{"compound": "Cd3Hg3Zn2Se8", "space_group": "Cmm2, No. 35", "method": "DFT (r2SCAN)", "Debye characteristic temperature from elastic data [K]": 182.1}
{"compound": "Hf3Zr2N5", "space_group": "R-3m", "method": "MACE-MPA-0 (machine-learned potential)", "remark": "without LO-TO splitting", "ω_max(Γ) [cm^-1]": 476}
{"compound": "Mo3Ru3Co", "space_group": "R3m, No. 160", "system": "+3% isotropic strain within the (0001) plane", "method": "DFT-PBEsol", "electronic DOS in a window of about ±0.2 eV centered on the Fermi energy [states/eV per atom]": 1.178, "spin polarization near EF [%]": -13.07, "highest spin moment of any atom [Bohr magnetons]": 0.917, "strain energy Es [meV/atom]": 39.19, "average in-plane stress (tensile positive) [GPa]": 13.96}
{"compound": "PbCdI4", "space_group": "P3m1, No. 156", "system": "+3.6% isotropic strain within the (0001) plane", "method": "PET-OMAD-S+D3(BJ) (machine-learned potential)", "lowest q = 0 optical phonon frequency ν_opt (minus sign if imaginary) [cm^-1]": 21.13}
{"compound": "4H-silicon carbide", "system": "-1% isotropic strain within the (0001) plane", "method": "GFN1-xTB (tight binding)", "atomic volume [A^3/atom]": 11.1, "experiment": "unstrained SiC (27-layer polytype, R3m): volume = 10.34 Å³/atom (diffraction)"}
{"compound": "cubic SrTiO3", "space_group": "Pm-3m", "system": "+3% biaxial strain in the (001) plane", "method": "DFT (LDA)", "atomic volume [A^3/atom]": 12.0, "experiment": "unstrained SrTiO3 (Pm-3m): volume = 11.91 Å³/atom (diffraction)"}
{"compound": "LaCu", "space_group": "Pm-3m", "method": "vdW-DF-C09", "E_form [eV atom⁻¹]": 0.00}
{"compound": "MnNiTi2O6", "space_group": "R3, No. 146", "method": "PET-OMat-S (machine-learned potential)", "remark": "not the ground state", "atomic volume [A^3/atom]": 10.8}
{"compound": "strontium stannate (SrSnO3)", "space_group": "Imma, No. 74", "system": "at 2.5 GPa", "method": "DFT-PBEsol", "calculated electronic band gap [eV]": 2.01, "experiment": "SrSnO3 (perovskite, Pnma) at ambient pressure: optical gap = 4.06 eV"}
{"compound": "Sr2HfZrO6", "space_group": "P4/mmm, No. 123", "system": "at 4 GPa", "method": "DFT-PBEsol", "dilatation ΔV/V [%]": -2.211}
{"compound": "TaCu", "space_group": "R-3m, No. 166", "method": "rSCAN", "remark": "doubtful: it includes the strain energy of another functional's geometry", "E_form [eV atom⁻¹]": 0.30}
{"compound": "hcp Ru", "space_group": "P63/mmc", "system": "at 8 GPa", "method": "PET-MAD-S 1.6 (machine-learned potential)", "atomic volume [A^3/atom]": 13.1, "experiment": "Ru (P63/mmc) at ambient pressure: volume = 13.55 Å³/atom (diffraction)"}